We ran LDA on Mg<sub>2</sub>CrSO<sub>8</sub> in #38 (remark: doubtful) and found that its harmonic average of the effective mass of holes over crystal directions is 1.831 m0.
When Li2TiN2 in P-3m1 is calculated with LDA+U (remark: without LO-TO splitting), the top zone-centre optical mode is 700 cm-1.
We ran LDA on InAl4As4Sb in I-4m2 and found that its cell volume per atom is 24.5 Å³/atom.
When Ca2Os2Ge2C in C2/m (+3.6% shear strain between [010] and [001]) is calculated with HISS, the calculated band gap E<sub>g</sub> is 0.00 eV.
When Fr<sub>2</sub>K<sub>2</sub>Br<sub>3</sub>Cl in #6 is calculated with r2SCAN, the volumetric mass density is 3.946 g/cm3, the average nearest-neighbor distance ⟨d<sub>NN</sub>⟩ is 3.374 Å, the a-axis length is 8.438 Å, the b lattice parameter is 4.869 Å, the lattice constant c is 8.658 Å and the β (conventional cell) is 108.9 °.
We ran r2SCAN on Ru<sub>5</sub>PtAl<sub>6</sub> in #12 and found that its mean interatomic distance between ruthenium and its 8 nearest neighbouring atoms is 2.583 Å and its mean interatomic distance between platinum and its 8 nearest neighbouring atoms is 2.616 Å.
When TiNiSi<sub>4</sub> in #123 (-0.8% (100) biaxial strain) is calculated with WC, the mean density of states in a window of roughly ±0.2 eV centred on E<sub>F</sub> is 0.365 states/eV per atom.
When CaTe in #194 (at 1.5 GPa, starting from the wurtzite structure) is calculated with r2SCAN, the static dielectric constant κ is 7.5.
When V<sub>2</sub>Pt<sub>3</sub>Pd in #25 is calculated with PBEsol, the mean density of states in a window of roughly ±0.4 eV centred on E<sub>F</sub> is 0.730 states/eV per atom, the Voigt–Reuss–Hill shear modulus is 123.1 GPa, the Young's modulus (Voigt–Reuss–Hill average) is 319.7 GPa, the VRH Poisson's ratio is 0.299, the polycrystalline longitudinal sound velocity is 5.244 km/s and the polycrystalline transverse sound velocity is 2.810 km/s.
We ran PBEsol on CaIn<sub>4</sub>Bi<sub>2</sub> in #12 and found that its lowest q = 0 optical phonon frequency ν<sub>opt</sub> (minus sign if imaginary) is 39.99 cm-1.
When Ba<sub>2</sub>AgAuO<sub>4</sub> in #12 is calculated with PBEsol, the cell volume per atom is 17.4 Å³/atom.
We ran PET-OMAD-S (machine-learned potential) on In<sub>2</sub>BP<sub>3</sub> in #119 and found that its Voigt–Reuss–Hill shear modulus is 37.19 GPa, its Young's modulus (Voigt–Reuss–Hill average) is 97.42 GPa, its elastic tensor component C<sub>11</sub> is 138.7 GPa, its elastic tensor component C<sub>12</sub> is 42.99 GPa, its elastic tensor component C<sub>13</sub> is 64.37 GPa and its elastic tensor component C<sub>33</sub> is 151.7 GPa.
When Tl<sub>4</sub>Bi in #164 is calculated with PBEsol, the cell volume per atom is 29.1 Å³/atom.
We ran PBEsol on Li4OBrI in I4mm and found that its cell volume per atom is 16.4 Å³/atom.
When Sc4Zn3Si in R-3m is calculated with r2SCAN, the ρ(300 K) is 35.7 micro-ohm cm.
When Mg2CdZnO4 in I-42m is calculated with r²SCAN+D3(BJ), the ΔH<sub>f</sub> is -2.13 eV/atom.
When ZrZnGa in #216 is calculated with vdW-DF-cx (remark: without LO-TO splitting), the top zone-centre optical mode is 243 cm-1.
We ran r2SCAN on CdPt<sub>2</sub>Si<sub>2</sub> in #12 (cell parameters taken from MgPt<sub>2</sub>Si<sub>2</sub>) (remark: without LO-TO splitting) and found that its top zone-centre optical mode is 435 cm-1.
When WHfTaC<sub>3</sub> in #44 is calculated with r²SCAN+SOC, the cell volume per atom is 11.2 Å³/atom.
When C40 VSi<sub>2</sub> in #180 (+1.2% uniaxial strain parallel to [11-20]) is calculated with OFR2, the cell volume per atom is 12.6 Å³/atom. In experiments on unstrained VSi2 (P6422), the volume is 12.82 Å³/atom (diffraction).
When B<sub>2</sub>NP in #115 (+1.6% (001) biaxial strain) is calculated with PBEsol (remark: doubtful: the gap is so narrow that the bands may be inverted), the m<sub>e</sub>* is 0.25 m0.
When ScHfZr3 in Cm (+2.4% biaxial strain in the (001) plane) is calculated with r2SCAN, the lowest q = 0 optical phonon frequency ν<sub>opt</sub> (minus sign if imaginary) is 83.03 cm-1.
When TiCu<sub>2</sub>Ir in #225 is calculated with SCAN, the cell volume per atom is 13.0 Å³/atom.
When BaMgZn<sub>2</sub> in #225 is calculated with MACE-MPA-0 (machine-learned potential), the elastic tensor component C<sub>11</sub> is 43.96 GPa, the elastic tensor component C<sub>12</sub> is 18.14 GPa and the elastic tensor component C<sub>44</sub> is -3.59 GPa.
When MgLaAg<sub>2</sub>Ga<sub>2</sub> in #164 is calculated with r²SCAN+D3(BJ), the mean density of states in a window of roughly ±0.2 eV centred on E<sub>F</sub> is 0.537 states/eV per atom.
We ran r2SCAN on L10 VRh and found that its ΔH<sub>f</sub> is -0.40 eV/atom.
We ran PET-OMAD-S (machine-learned potential) on CaPdAu<sub>4</sub> in #216 and found that its ΔH<sub>f</sub> is -0.39 eV/atom.
When TaMo<sub>5</sub> in #65 is calculated with rMS-RPBEl, the mean density of states in a window of roughly ±0.2 eV centred on E<sub>F</sub> is 0.490 states/eV per atom.
When Sn<sub>2</sub>GeSi in #160 (-3% (0001) biaxial strain) is calculated with r²SCANh (remark: doubtful), the calculated band gap E<sub>g</sub> is 0.57 eV.
We ran HSE06 on α-PbO<sub>2</sub> in #60 and found that its calculated minimum direct band gap is 0.353 eV.
We ran r²SCAN+SOC on AgIn<sub>5</sub> in #189 and found that its calculated band gap E<sub>g</sub> is 0.00 eV.
When CoAl<sub>2</sub> in #225 (cell parameters taken from PtAl<sub>2</sub>) is calculated with HSE06 (remark: doubtful; without LO-TO splitting), the top zone-centre optical mode is 264 cm-1.